| Crystal | Space group | System | experimental value | Functional | Remark | Result |
|---|---|---|---|---|---|---|
| Co2PtPdSi2 | P-4m2, tetragonal | [001] axis strained uniaxially by +1.5% | - | DFT-r2SCAN | - | mean density of states in a window of roughly ±0.2 eV centred on EF 0.486 states/eV per atom |
| Sr2HfLaO6 | Fm-3m | - | - | DFT-r2SCAN | - | unit cell dimension a 8.662 Å; density ρ 6.016 g/cm^3; avg. NN distance rNN 2.271 Å |
| NbMoO5 | Amm2, orthorhombic | -1.2% (001) biaxial strain | - | DFT-PBEsol | - | d_max from Nb to its first coordination shell 2.008 Å; perpendicular strain ε⊥ along the (001) normal 1.408 % |
| β-Mg2P2O7 | C2/m | - | volume 10.69 Å³/atom (diffraction) | DFT-r2SCAN | - | atomic volume 11 Å³/atom |
| yttrium orthoaluminate | R32, rhombohedral | - | - | DFT-HSE06 | - | calculated bandgap 5.9 eV |
| SnGe3Se2S2 | Pm | +3% biaxial strain in the (001) plane, other dimensions held | - | GLLB-SC | doubtful | average electron effective mass 0.32 m_0 |
| CdZn2Te3 | P3m1, trigonal | [1-100] axis strained uniaxially by -1% | - | DFT-PBE | without LO-TO splitting | highest phonon wavenumber at q = 0 (without LO–TO splitting) 177 cm-1 |
| Ba4Hf3ZrS12 | P-1 | -2% uniaxial strain along [001] | - | DFT-PBEsol | - | hole effective mass (harmonic mean over directions) 0.350 m_0; energy difference ΔE with respect to the unstrained lattice 3.902 meV atom⁻¹; uniaxial stress (+ tensile, − compressive) -2.612 GPa |
| Ba2SbI | P4/mmm, tetragonal | +0.8% (001) biaxial strain | - | DFT-r2SCAN | - | mean density of states in a window of roughly ±0.2 eV centred on EF 0.106 states/eV per atom |
| CrTiCN | P4/mmm, tetragonal | - | - | DFT (LDA) | not the ground state | mean density of states in a window of roughly ±0.2 eV centred on EF 0.824 states/eV per atom; average band velocity magnitude at EF 2.994 10⁵ m/s; degree of spin polarisation around EF 41.18 %; largest single-site spin moment (m_max) 1.326 μB |
| In3Sn | Cmmm, orthorhombic | - | - | DFT (LDA) | - | mean density of states in a window of roughly ±0.2 eV centred on EF 0.429 states/eV per atom; average band velocity magnitude at EF 10.32 10⁵ m/s |
| B5P3As2 | R3m, rhombohedral | +3% (0001) biaxial strain | - | DFT-r2SCAN | - | unit cell dimension a 3.376 Å; c 39.94 Å; density ρ 3.752 g/cm^3; avg. NN distance rNN 2.002 Å; shortest P–neighbor distance in the first coordination shell 1.952 Å; d_max from P to its first coordination shell 2.048 Å |
| ordered Ge0.75Si0.25 | R3m, rhombohedral | +1.2% (11-20) biaxial strain | - | GFN1-xTB (tight binding) | - | wavenumber of the lowest-lying optical phonon at the Brillouin zone centre (negative if imaginary) 59.50 cm-1 |
| europium(II) carbonate | R3m, rhombohedral | under an applied pressure of 12 GPa | - | DFT-HSE06 | - | largest single-site spin moment (m_max) 6.724 μB |
| Al4Zr2C5 | R-3m | -1.5% biaxial strain in the (0001) plane | - | PET-MAD-S 1.6 (machine-learned potential) | - | energy difference ΔE with respect to the unstrained lattice 7.914 meV atom⁻¹; mean in-plane stress σ∥ (positive = tensile) -7.199 GPa |
| GaAlAsSb | P3m1, trigonal | +2% (0001) biaxial strain | - | DFT-PBEsol | - | wavenumber of the lowest-lying optical phonon at the Brillouin zone centre (negative if imaginary) 47.58 cm-1 |